DFT results

formula; space group; experimental value; theory; remark; result
Mg₂Si₅As₈; P-4, No. 81; -; HSE06; -; calculated least direct gap 0.45 eV
MoHg₂O₄; C2/c, No. 15; -; HSE06; -; "calculated least direct gap 3.62 eV; calculated band gap with spin-orbit coupling 3.19 eV; density 7.40 g/cm³; energy above competing phases 33 meV/atom"
ZnSiAs₂; P-42c, No. 112; ZnSiAs2 (I-42d): smallest direct gap = 2.13 eV (300 K, A transition, electroreflectance); HSE06; -; calculated least direct gap 1.27 eV
Ta₂MgO₄; Pnnm, No. 58; -; HSE06; -; "calculated least direct gap 2.55 eV; calculated band gap with spin-orbit coupling 2.29 eV; density 9.66 g/cm³; energy above competing phases 39 meV/atom"
AuCuB₂Se₄; I-4, No. 82; -; HSE06; -; calculated least direct gap 2.47 eV
Zn₂CdI₆; Pc, No. 7; -; HSE06; -; calculated least direct gap 3.99 eV
Bi₂Sb₂C₃H₆Te₅Cl₂; P1, No. 1; -; HSE06; -; calculated least direct gap 0.93 eV
CuHgCdAlTe4; I-4; -; HSE06; -; calculated least direct gap 1.41 eV
Ga2Al5P5S3; Pmc21; -; r2SCANh; -; "calculated least direct gap 3.32 eV; density 2.75 g/cm³"
Sn₂PbO₆; P4₂/mnm, No. 136; -; HSE06; -; "calculated least direct gap 1.69 eV; calculated band gap with spin-orbit coupling 1.71 eV"
ZnHgTe₂; Pna2₁, No. 33; -; HSE06; -; calculated least direct gap 1.02 eV
CsCdBr3; P63/mmc; optical gap = 4.1 eV (experimental value quoted from earlier work); r2SCAN+rVV10; -; calculated least direct gap 3.53 eV
C-type Lu₂Si₂O₇; -; optical gap = 7.15 eV (10 K, exciton peak in synchrotron VUV luminescence excitation), density = 6.23 g/cm³ (thortveitite type, monoclinic); HSE06; -; "calculated least direct gap 6.51 eV; calculated band gap with spin-orbit coupling 6.51 eV; density 6.20 g/cm³; energy above competing phases -19 meV/atom"
Sb₄Te₄SeS; R-3m, No. 166; -; HSE06; -; calculated least direct gap 0.40 eV
TiMgDy₂O₆; P2₁/c, No. 14; -; HSE06; 4f levels left out; calculated least direct gap 5.15 eV
ZnFeO2; P-4m2; -; PBE0; -; "calculated least direct gap 1.60 eV; density 5.24 g/cm³; energy above competing phases 25 meV/atom"
Mg3ZnO4; Cm; -; HSE06; -; calculated least direct gap 4.35 eV
In₆S₇; Pmmn, No. 59; In6S7 (P21/m): band gap = 0.64 eV (single crystal, electrical conductivity and Hall coefficient against temperature); HSE06; -; calculated least direct gap 2.14 eV
RhZrAs; F-43m, No. 216; -; HSE06; -; calculated least direct gap 1.99 eV
CuSbTe2; P3m1; -; HSEsol; -; "calculated least direct gap 0.85 eV; density 6.64 g/cm³; energy above competing phases 23 meV/atom"
TiIn₂S₅; C2/m, No. 12; -; HSE06; -; calculated least direct gap 1.84 eV
Re₆BeCu₂Te₃S₈; C2/c, No. 15; -; r2SCAN; -; calculated least direct gap 1.17 eV
AcKS₂; P6₃/mmc, No. 194; -; HSE06; -; "calculated least direct gap 3.83 eV; calculated band gap with spin-orbit coupling 3.66 eV"
Ba5SrO6; Cmmm; -; HSE06; -; "calculated least direct gap 3.41 eV; density 5.86 g/cm³; energy above competing phases 16 meV/atom"
Nb₃O₇F; Cm, No. 8; Nb3O7F (orthorhombic, Cmmm): density = 4.37 g/cm³ (calculated from X-ray cell); HSE06; -; "calculated least direct gap 3.53 eV; density 4.28 g/cm³; energy above competing phases 59 meV/atom"
Si₁₁As₄; F-43m, No. 216; -; HSE06; -; calculated least direct gap 1.19 eV
Cu2MgTe2; R-3m; -; HSE06+D3; -; "calculated least direct gap 2.01 eV; density 6.50 g/cm³; energy above competing phases 6 meV/atom"
La3Ga2AlCr2O12; I41/acd; -; HSE06; -; "calculated least direct gap 4.54 eV; calculated band gap with spin-orbit coupling 4.50 eV"
MgThAsN; P3m1, No. 156; -; HSE06; -; calculated least direct gap 2.26 eV
VO(OH); Cmc21; -; HSE06; -; calculated least direct gap 3.21 eV
TiTeSe2O8; C2/c; -; r2SCAN+rVV10; -; calculated least direct gap 2.96 eV
Nb₃TaMgLi₂O₈; R-3m, No. 166; -; HSE06; -; "calculated least direct gap 2.54 eV; density 6.57 g/cm³; energy above competing phases 47 meV/atom"